Calculated properties

SnSe₂ (P-4m2)
functional: r²SCAN+D3(BJ)
volume: 30.2 Å3/atom
experiment: SnSe2 (P-3m1): volume 25.64 Å³/atom (diffraction)

γ-Si₃N₄, biaxially strained by +1% in the (111) plane
functional: non-SCC DFTB (tight binding)
volume: 9.4 Å3/atom
experiment: unstrained Si3N4 (P63/m): volume 10.39 Å³/atom (150 K, diffraction)